DFT results

At the revTPSS level, HfTi2WN4 in No. 156 (at a pressure of 4.5 GPa) shows a near-Fermi-level density of states (DOS, window half-width ≈ 0.2 eV) of 0.495 states/eV per atom.
According to rev-vdW-DF2, W4Ti in No. 166 has a near-Fermi-level density of states (DOS, window half-width ≈ 0.2 eV) of 0.439 states/eV per atom.
According to GFN1-xTB (tight binding), wurtzite AlP has a G_VRH of 37.13 GPa, a Hill-averaged Young's modulus of 94.41 GPa, a ΔE relative to the ZB phase of 4.18 meV atom⁻¹, a Poisson's ratio from the Hill-averaged bulk and shear moduli of 0.271, an empirically estimated Vickers hardness of 5.607 GPa and a polycrystalline P-wave velocity of 7.274 km s⁻¹. Experiment gives AlP (zincblende, F-43m) a Vickers hardness of 9.4 GPa.
At the MACE-MPA-0 (machine-learned potential) level, ZnSiO3 in R32 (-3% uniaxial strain along [0001], other dimensions held) shows a total energy per atom referenced to zero strain of 10.79 meV atom⁻¹ and a uniaxial normal stress (compression negative) of -12.74 GPa.
At the GGA-PBEsol level, a sheet of CrPSe4 (+3% biaxial strain in its plane) shows a net magnetization of 0.5 Bohr magnetons per atom.
At the MACE-MPA-0 (machine-learned potential) level, MgAl2S4 in No. 227 (-0.5% (001) biaxial strain) shows a mean atomic volume of 19 Å³ per atom. In experiments on unstrained MgAl2S4 (Pnma), the volume is 19.10 Å³/atom (diffraction).
According to HSE06@PBE, ZnSnO2 in No. 99 has a calculated band-gap energy of 2.2 eV.
At the GGA-PBE level, Cs6K3MnSb4 in No. 194 shows a maximum local spin moment of 3.810 Bohr magnetons.
According to PET-MAD-S 1.6 (machine-learned potential), CGeSi4 in Imm2 has a mean atomic volume of 17 Å³ per atom.
At the PBE+D2 level, ordered Al1.5Ga0.5O3 in No. 146 (+2% (0001) biaxial strain) shows a calculated band-gap energy of 4.4 eV. As measured, Al1.5Ga0.5O3 (alloy, R-3c) has a band gap of 7.88 eV (film, XPS energy-loss onset).
According to SevenNet-0 (machine-learned potential), Y2InGaO6 in No. 187 has a K0 of 150 GPa.
According to MACE-MPA-0 (machine-learned potential), AgMgHBr2 in No. 47 has a mean atomic volume of 21 Å³ per atom.
According to GGA-PBEsol, ZnGeN2 in No. 187 has a crystallographic density Dx of 6.226 g cm⁻³, an average nearest-neighbor distance of 1.979 Å, a lattice parameter along the a axis of 3.428 Å, a unit cell dimension c of 4.352 Å and an average of the 5 shortest interatomic distances from the Ge site of 2.058 Å.
At the WC level, Mn2P in P-62m (no spin) (remark: doubtful: it includes the strain energy of another functional's geometry) shows a ΔE vs. FM start of 81.86 meV per Mn atom.
According to GGA-PBEsol, In2ScLaO6 in P-6m2 has an elastic tensor component C13 of 76.37 GPa, an elastic tensor component C33 of 186.4 GPa, an elastic tensor component C44 of 31.77 GPa and a Poisson's ratio from the Hill-averaged bulk and shear moduli of 0.418.
At the PET-OMat-S (machine-learned potential) level, Co9Cu5 in P3m1 shows a frequency of the lowest Γ-point optical mode (negative values denote imaginary frequencies) of 27.01 cm⁻¹.
According to DFT-LDA, Au3Ag3Sn2 in No. 38 (-2.4% (001) biaxial strain) has a mean atomic volume of 18 Å³ per atom.
At the GGA-PBE level, simple cubic Sb (at a pressure of 4 GPa) (remark: doubtful) shows a near-Fermi-level density of states (DOS, window half-width ≈ 0.2 eV) of 0.459 states/eV per atom.
According to DFT-LDA, HfTi2VO8 in No. 65 has a net magnetization of 0.1 Bohr magnetons per atom.
According to AM05, CoCuGeSi in Pmc21 has a mean atomic volume of 13 Å³ per atom.
According to AM05, NaSnP in No. 186 (+3% (10-10) biaxial strain) has a total energy per atom referenced to zero strain of 8.249 meV atom⁻¹ and an average in-plane normal stress (+ tensile, − compressive) of 1.792 GPa.
According to LAK, ZnInAlO4 in No. 74 (remark: doubtful: it includes the strain energy of another functional's geometry) has an E_f of -2.4 eV/atom.
At the DFT-LDA level, Zn3InAlO6 in R3m (+1% biaxial strain in the (0001) plane) shows a calculated band-gap energy of 1.4 eV.
At the GGA-PBE level, ordered Na0.75Li0.25S in No. 187 (uniaxial strain ∥ [0001]: -2%) shows a mean atomic volume of 21 Å³ per atom.
At the DFT-LDA level, NaLiFe2F6 in No. 38 shows a net magnetization of 0.8 Bohr magnetons per atom.
According to GGA-PBE, ordered CdS0.5Te0.5 in No. 156 (ordered P3m1 structure with 12% unlike-atom pairs) (remark: doubtful: the gap is so narrow that the bands may be crossed or inverted) has a calculated band-gap energy of 0.0 eV.
According to PET-OMat-S+D3(BJ) (machine-learned potential), Mg2SnSiN4 in No. 82 (uniaxial strain ∥ [100]: +1.5%) (remark: without LO-TO splitting) has a highest Γ-point phonon frequency of 766 cm⁻¹.
At the GGA-PBEsol level, PbZrO2Se in No. 123 (at a pressure of 6 GPa) shows a volumetric strain of -5.029 %.
According to DFT-LDA, Al4PAsSb2 in No. 82 (remark: without LO-TO splitting) has a highest Γ-point phonon frequency of 403 cm⁻¹.
At the r2SCAN meta-GGA level, CoRhAl2 in No. 123 (remark: doubtful: it includes the strain energy of another functional's geometry) shows an E_f of -0.8 eV/atom.
At the GGA-PBEsol level, AlB2N2P in No. 44 (-3.6% (001) biaxial strain) shows a mean atomic volume of 12 Å³ per atom.
At the DFT-LDA level, ordered Zr0.5Hf0.5O2 in No. 30 shows a calculated lowest direct band-gap energy E_dir of 4.375 eV.